First-principles data

According to r²SCAN, cubic NdH₂F (space group Fm3̄m) has a V/N of 10.4 Å^3/atom.

According to r²SCAN, TlFe<sub>2</sub>Se<sub>2</sub> (space group Cmcm) has a V/N of 21.8 Å^3/atom.

At the r2SCAN+rVV10 level, BiPtTeCl (space group Pca2<sub>1</sub>) shows a V/N of 26.3 Å^3/atom.

At the HSE06 level, K<sub>2</sub>MnPdF<sub>6</sub> (space group Fm-3m) shows a V/N of 15.3 Å^3/atom.

According to PBE, Ba2Mn3O8 (space group C2/m) has a V/N of 13.8 Å^3/atom.

According to r²SCAN, ErMo<sub>2</sub>GaAl<sub>3</sub> (space group Fmm2) has a V/N of 16.9 Å^3/atom.

At the r2SCAN+U level, NaGe<sub>2</sub>VO<sub>6</sub> (space group C2/c) shows a V/N of 11.6 Å^3/atom. Measurements on it find a volume of 11.60 Å³/atom (diffraction).

At the PBE level, Ba<sub>2</sub>Nb<sub>5</sub>O<sub>9</sub> (space group P4/mmm) shows a V/N of 13.6 Å^3/atom. As measured, Ba2Nb5O9 (P4/mmm) has a volume of 13.29 Å³/atom (diffraction).

At the r2SCAN+rVV10 level, LuYCl6 (space group P21/c) shows a V/N of 27.7 Å^3/atom.

According to r²SCAN, Y3Mg (space group Pm-3m) has a V/N of 31.0 Å^3/atom.

At the PBE level, NaSn2IrS6 (space group C2/m) shows a V/N of 24.9 Å^3/atom.

At the r²SCAN level, KGdSe<sub>2</sub> (space group R-3m) shows a V/N of 29.7 Å^3/atom.

At the r2SCAN+U level, YFe(BO3)2 (space group R32) shows a V/N of 10.4 Å^3/atom.

At the r2SCAN+U+rVV10 level, CrZrF6 (space group I4/mmm) shows a V/N of 17.3 Å^3/atom.

At the r²SCAN level, FeSbAs (space group P2/m) shows a V/N of 18.7 Å^3/atom.

At the PBE level, tI-Na<sub>2</sub>ZnSn<sub>5</sub> shows a V/N of 29.4 Å^3/atom.

At the r²SCAN level, CoO<sub>2</sub> (space group Pbcn) shows a V/N of 8.4 Å^3/atom. When CoO2 (Cm) is measured, the volume is 10.12 Å³/atom (diffraction).

According to r²SCAN, BeCm<sub>2</sub>TiO<sub>6</sub> (space group R-3) has a V/N of 10.7 Å^3/atom.

According to r²SCAN, LiAsSe<sub>2</sub> (space group P2<sub>1</sub>/c) has a V/N of 27.5 Å^3/atom. In the lab, LiAsSe2 (Cc) shows a volume of 21.74 Å³/atom (100 K, diffraction).

At the r2SCAN+rVV10 level, LaN (space group Pmmn) shows a V/N of 18.5 Å^3/atom. When LaN (Fm-3m) is measured, the volume is 18.30 Å³/atom (diffraction).

According to PBE, V5Ga4 (space group P63/mcm) has a V/N of 14.1 Å^3/atom.

At the PBE level, PtSbS (space group P2<sub>1</sub>3) shows a V/N of 20.6 Å^3/atom.

At the r²SCAN level, V<sub>3</sub>Ni<sub>20</sub>B<sub>6</sub> (space group Fm-3m) shows a V/N of 9.6 Å^3/atom.

At the r²SCAN level, LuIrGa (space group Pnma) (no spin) shows a V/N of 18.1 Å^3/atom.